Compound, Symmetry, System, Method, Remark, Result, observed
scheelite-type barium tungsten oxide, I41/a, -, r2SCAN+rVV10, -, lattice constant a 5.613 Å; lattice constant c 12.580 Å, "a = 5.614, c = 12.715 Å (tetragonal)"
face-centered cubic palladium, -, -, BEEF-vdW, -, lattice constant a 3.987 Å, "a = 3.882 Å (fcc, 293 K)"
hcp Dy, P63/mmc, -, optB86b-vdW, 4f moments left out, spin moment of Dy 0.00 μB, "ordered moment = 9.5 μB (hexagonal, for Dy, neutron diffraction)"
Na2ZnGe2S6, Cc, -, vdW-DF3-opt2, -, lattice constant a 7.220 Å; lattice constant b 12.355 Å; lattice constant c 11.452 Å; cell angle β 99.82 degrees, -
tetragonal germanium oxide, -, -, r2SCANh, -, energy of formation -1.83 eV/atom, formation enthalpy = -580.1 kJ/mol (298.15 K)
YAl2, Fd-3m, -, HSEsol, -, energy of formation -0.61 eV/atom, formation enthalpy = -151 kJ/mol (298 K)
orthorhombic perovskite scandium orthoaluminate, -, -, vdW-DF2, -, volume 9.9 Å³/atom, "volume = 9.30 Å³/atom (283 K, diffraction)"
Ti2AlC MAX phase, -, -, revTPSS, -, lattice constant a 3.048 Å; lattice constant c 13.659 Å, "a = 3.04, c = 13.6 Å (MAX phase)"
argyrodite-type Ag7AsS6, -, -, SCAN, -, calculated least direct gap 0.76 eV, -
potassium sodium tin selenide (K3NaSn3Se8), P4/nbm, geometry optimized at the r²SCAN+rVV10 level, "G0W0 from r2SCAN, plus r2SCAN's shift by spin-orbit coupling", -, calculated least direct gap 2.87 eV, -
ZnAs2, P21/c, -, vdW-DF-cx, -, volume 23.1 Å³/atom, volume = 23.29 Å³/atom (diffraction)
Co2Al5 intermetallic, P63/mmc, -, optB86b-vdW, -, volume 13.7 Å³/atom, volume = 13.67 Å³/atom (diffraction)
spinel CdCr2Se4, Fd-3m, -, vdW-DF3-opt2, -, elastic constant C33 92.6 GPa; elastic constant C44 32.8 GPa; elastic constant C66 32.8 GPa, -
diopside (CaMgSi2O6), C2/c, -, "r2SCAN0, Reuss's bound, as under hydrostatic pressure", -, bulk modulus 117 GPa, bulk modulus = 108 GPa (diopside)
LiFePO4 (lithium ferrophosphate), Pnma, -, PBE0, -, spin moment of Fe 3.46 μB, "ordered moment = 3.8 μB (olivine, for Fe, neutron diffraction)"
cesium mercury sulfide (Cs2Hg3S4), Ibam, -, r²SCAN, -, calculated least direct gap 2.28 eV, band gap = 2.81 eV (direct)
tetragonal tungsten silicide, I4/mmm, -, r2SCAN0, -, elastic constant C33 636 GPa; elastic constant C44 244 GPa; elastic constant C66 236 GPa, "C33 = 552.3 GPa, C44 = 211.6 GPa, C66 = 217.5 GPa"
Ti2GeC MAX phase, -, -, MS2, -, longitudinal speed of sound 7.59 km/s; transverse speed of sound 4.56 km/s; Debye temperature 636 K, "Debye temperature = 728 K (211 MAX phase, from elastic constants)"
half-Heusler titanium nickel stannide, -, -, "PBEsol, Reuss's bound at 300 K, on the crystal relaxed again in that", -, bulk modulus 134 GPa, bulk modulus = 124.9 GPa
defect chalcopyrite ZnGa2Se4, I-4, -, RPBE, -, energy of formation -0.61 eV/atom, -
L12 Cu3Au, Pm-3m, -, revTPSS, -, elastic constant C33 221 GPa; elastic constant C44 90.2 GPa; elastic constant C66 90.2 GPa, C44 = 66.3 GPa (single crystal)
orthorhombic terbium manganite, -, -, "r2SCAN+U, with HSE06's ε∞", -, static permittivity 16.9, "static permittivity = 16.27 (single crystal, along a, 300 K, infrared reflectivity)"
α-indium monochloride, -, geometry optimized at the r²SCAN+rVV10 level, HSE06 with spin-orbit coupling, -, calculated least direct gap 2.59 eV, -
orthorhombic silver niobium oxide, Pbcm, -, PBE+D3, -, calculated least direct gap 1.78 eV, "band gap = 2.8 eV (polycrystal, UV-vis absorption)"